According to PET-OMat-S (machine-learned potential), intermetallic BaZn (Pm-3m) has a volume per atom of 35 Å^3/atom.
At the r²SCAN+rVV10 level, InGa2N2As (Imm2) shows a volume per atom of 16 Å^3/atom.
At the DFT-r2SCAN level, rubidium thallium phosphide (Rb2TlP) (Amm2) shows a volume per atom of 38 Å^3/atom.
According to DFT-HSE06, tetragonal LaVO4 (I41/amd) has a volume per atom of 15 Å^3/atom. Experimentally, LaVO4 (P21/c) has a volume of 13.90 Å³/atom (293 K, diffraction).
According to DFT-r2SCAN, intermetallic FePt2Ni (C2/m) has a volume per atom of 14 Å^3/atom.
According to SevenNet-l3i5 (machine-learned potential), intermetallic Ca2Ta3NbRu6 (I4mm) has a volume per atom of 17 Å^3/atom.
At the DFT-PBEsol level, Sr2Pb (Pnma) shows a volume per atom of 38 Å^3/atom. In experiments on Sr2Pb (Pnma), the volume is 38.47 Å³/atom (diffraction).
According to DFT-HSE06, intermetallic Y2Ag2Mg2Ga (Cm) has a volume per atom of 22 Å^3/atom.
At the DFT-r2SCAN level, Hg4SSeTe2 (P-4m2) shows a volume per atom of 32 Å^3/atom.
According to MACE-MPA-0 (machine-learned potential), RuNbO4 (P-421m) has a volume per atom of 12 Å^3/atom.
According to DFT-r2SCAN, magnesium hafnium oxide (Mg2HfO4) (C2/m) has a volume per atom of 13 Å^3/atom.
According to DFT-r2SCAN, intermetallic Ir4Rh6NiPt3 (P1) has a volume per atom of 14 Å^3/atom.
At the rVV10 level, Ti2MnSe4S2 (C2/m) shows a volume per atom of 21 Å^3/atom.
According to DFT-PBEsol, In4N2PAs (P1) has a volume per atom of 21 Å^3/atom.
At the DFT-PBEsol level, SrAgSn6 (P4/mmm) shows a volume per atom of 29 Å^3/atom.
According to DFT-PBEsol, LaFe2PN (Cmcm) has a volume per atom of 13 Å^3/atom.
According to DFT-PBEsol, CdZn4S2Se3 (Imm2) has a volume per atom of 22 Å^3/atom.
According to PET-MAD-S 1.6 (machine-learned potential), intermetallic NbRu2Li (Fm-3m) has a volume per atom of 14 Å^3/atom.
At the r²SCAN+D3(BJ) level, nickel gallium telluride (Ni3GaTe2) (P63/mmc) shows a volume per atom of 18 Å^3/atom.
According to DFT-PBEsol, Ba2LiAg3InGe3 (P-4m2) has a volume per atom of 23 Å^3/atom.
According to DFT-PBEsol, intermetallic Mn2Fe2Pd3Ni (F222) has a volume per atom of 13 Å^3/atom.
According to SevenNet-0 (machine-learned potential), intermetallic TaTiCo3Ru3 (Pm) has a volume per atom of 13 Å^3/atom.
According to vdW-DF, Ca2YAgSe4 (P2/m) has a volume per atom of 27 Å^3/atom.
According to DFT-PBEsol, yttrium nickel palladium arsenide (Y2NiPdAs2) (Pmc21) has a volume per atom of 19 Å^3/atom.
At the DFT-r2SCAN level, Ca2LaYGa4SiGe3 (Cm) shows a volume per atom of 22 Å^3/atom.
At the DFT-HSE06 level, intermetallic Mg15Rh3CuHg2 (C2/m) shows a volume per atom of 20 Å^3/atom.
At the DFT-PBEsol level, LuAgSn (P63mc) shows a volume per atom of 22 Å^3/atom.
According to PET-OMat-S (machine-learned potential), yttrium copper sulfide (YCuS2) (P212121) has a volume per atom of 20 Å^3/atom. In the lab, YCuS2 (Pnma) shows a volume of 21.06 Å³/atom (diffraction).
At the PET-OMAD-S (machine-learned potential) level, CuAgHgSnS2Se2 (P1) shows a volume per atom of 24 Å^3/atom.
According to DFT-r2SCAN, CuAg3Ga2Al2Te8 (C2) has a volume per atom of 30 Å^3/atom.
At the DFT-HSE06 level, Sr2ZnNAs (P21/m) shows a volume per atom of 23 Å^3/atom.
At the DFT-r2SCAN level, CsAlCl4 (cesium aluminum chloride) (Pnma) shows a volume per atom of 33 Å^3/atom. In experiments on it, the volume is 32.35 Å³/atom (diffraction).